Q: What does WC give for ZrZn3 in Pm-3m (remark: without LO-TO splitting)?
A: The highest zone-center phonon is 222 cm⁻¹.

Task: estimate the PBEsol result for GeSi4C5 in R3m (ε_biax = +3% in the (0001) plane).
Answer: electron effective mass 0.32 electron masses

Q: What does Stillinger-Weber (force field) give for Zn2SSe in P-4m2 (+2% biaxial strain in the (001) plane)?
A: The volume is 21.9 Å³ per atom.

Q: What does optB88-vdW give for Cd4SSeTe2 in Pm (ε_biax = +1.2% in the (001) plane)?
A: The volume is 32.5 Å³ per atom.

Task: estimate the PBE result for RuFe in Pm-3m.
Answer: magnetic moment 1.48 μB per atom

Task: estimate the PBEsol result for Cd5Zn5S2Te8 in Cm (remark: doubtful: the gap is so narrow that the bands may be inverted).
Answer: hole mass (harmonic mean over directions) 0.167 m_e

Task: estimate the PBE result for AlTaO4 (aluminum tantalate) in I4_1md (ε_biax = +3% in the (001) plane).
Answer: hole mass (harmonic mean over directions) 2.701 m_e, energy relative to the unstrained cell 20.23 meV/atom and mean in-plane stress, positive in tension 9.936 GPa

Task: estimate the PET-OMat-S (machine-learned potential) result for ScB3P4 in R3m (at 3 GPa).
Answer: volume 13.6 Å³ per atom

Q: What does r2SCAN+D3(BJ) give for Sb2Te3 in C2/m?
A: The lattice constant a is 15.44 Å, the lattice constant b is 4.243 Å, the lattice constant c is 10.20 Å, the density is 6.258 g/cm³, the mean distance to the nearest neighbour is 2.846 Å and the β of the conventional cell is 95.55 °.
Measurements on Sb2Te3 (R-3m) find a density of 6.5 g/cm³ (300 K).

Task: estimate the r2SCAN result for hexagonal Gd2O3 in P-3m1 (+2% biaxial strain in the (0001) plane).
Answer: volume 14.4 Å³ per atom
As measured, unstrained Gd2O3 (Ia-3) has a volume of 15.80 Å³/atom (293 K, diffraction).

Q: What does PET-OMAD-S (machine-learned potential) give for GaBAs2 in R3m?
A: The formation energy is 0.04 eV per atom.

Q: What does LDA give for Na5InSe2S2 in P2_1?
A: The hole mass (harmonic mean over directions) is 0.517 m_e.

Task: estimate the PBE result for CuAl in P-6m2.
Answer: volume 13.7 Å³ per atom
When CuAl (C2/m) is measured, the volume is 14.03 Å³/atom (diffraction).

Q: What does r2SCAN give for VCuO4 in Imma?
A: The volume is 10.8 Å³ per atom.

Task: estimate the r2SCAN result for V2H (divanadium hydride) in I4_1/amd (ε_biax = -2% in the (001) plane).
Answer: lattice constant a 5.736 Å, lattice constant c 6.758 Å, density 6.147 g/cm³, mean distance to the nearest neighbour 1.811 Å, shortest distance from V to its first shell of neighbours 1.811 Å and longest distance from V to its first shell of neighbours 1.811 Å
When unstrained V2H (β1, tetragonal, I41/amd) is measured, a = 6.035 Å (neutron diffraction).

Q: What does LDA give for SnSbBr in P3m1 (remark: without LO-TO splitting)?
A: The highest zone-center phonon is 169 cm⁻¹.

Q: What does rVV10 give for SnGeS2Te2 in Pm (at 6 GPa)?
A: The density of states within about 0.2 eV of the Fermi level is 0.418 states/eV per atom.

Q: What does PBE give for Hf2Zr3O10 in R-3m (at p = 4 GPa)?
A: The volume is 10.9 Å³ per atom.

Task: estimate the HSE06@PBE result for demicheleite-(Br) (bismuth sulfobromide) in Pnma (ε_biax = -1.5% in the (100) plane).
Answer: calculated band gap 2.61 eV
Experiment gives unstrained BiSBr (SbSI type, Pnma) a band gap of 1.88 eV.

Task: estimate the PET-OMat-S (machine-learned potential) result for LaLuO3 (lanthanum lutetium oxide) in P3m1 (ε_biax = -1% in the (0001) plane).
Answer: volume 14.6 Å³ per atom

Task: estimate the PBE result for CaF2-type nickel disilicide (remark: without LO-TO splitting).
Answer: highest zone-center phonon 313 cm⁻¹

Q: What does r2SCAN+D3(BJ) give for C15 RbBi2 (remark: doubtful)?
A: The density of states within about 0.2 eV of the Fermi level is 0.640 states/eV per atom.

Q: What does SevenNet-l3i5 (machine-learned potential) give for Sn2Si3Ge5 in I-4m2 (uniaxially strained by -1.6% along [110])?
A: The volume is 24.5 Å³ per atom.

Task: estimate the LDA result for Ba2ZnSeO6 in Fm-3m.
Answer: formation energy -2.09 eV per atom

Task: estimate the HSE06@PBE result for α-quartz germanium dioxide in P3_221 (+3% biaxial (0001) strain at constant perpendicular cell length).
Answer: calculated smallest direct gap 5.299 eV
In experiments on unstrained GeO2 (hexagonal, quartz type, P3121), the band gap is 6.6 eV.

Q: What does PBE+rVV10L give for P2Se5 (phosphorus pentaselenide) in Fdd2 (ε_biax = +2.4% in the (100) plane)?
A: The electron effective mass is 0.55 electron masses.

Q: What does PBEsol give for Cu2InGaO4 in P-3m1 (-1.2% uniaxial strain along [1-100]) (remark: doubtful)?
A: The hole mass (harmonic mean over directions) is 2.901 m_e.

Task: estimate the PBEsol result for Si6C in R3m.
Answer: lattice constant a 3.622 Å, lattice constant c 63.38 Å, density 2.499 g/cm³, mean distance to the nearest neighbour 2.156 Å, shortest distance from Si to its first shell of neighbours 1.910 Å and longest distance from Si to its first shell of neighbours 2.341 Å

Q: What does PBEsol give for orthorhombic lithium magnesium nitride (ε_biax = -1.5% in the (100) plane)?
A: The lowest optical phonon at the zone centre (negative if imaginary) is 168.4 cm⁻¹ and the mean electronic relative permittivity is 5.032.

Task: estimate the r2SCAN+rVV10 result for LaAuCdCu in F-43m (at 8 GPa).
Answer: density of states within about 0.2 eV of the Fermi level 0.807 states/eV per atom and mean Fermi velocity 4.902 10⁵ m/s

Q: What does PBE give for IrCuAl3 in P3m1?
A: The density of states within about 0.2 eV of the Fermi level is 0.203 states/eV per atom.

Q: What does r2SCAN give for Au3In in Fm-3m?
A: The density is 15.80 g/cm³, the mean distance to the nearest neighbour is 2.888 Å, the lattice constant a is 6.669 Å and the mean distance from the In site to its 8 nearest neighbours is 2.888 Å.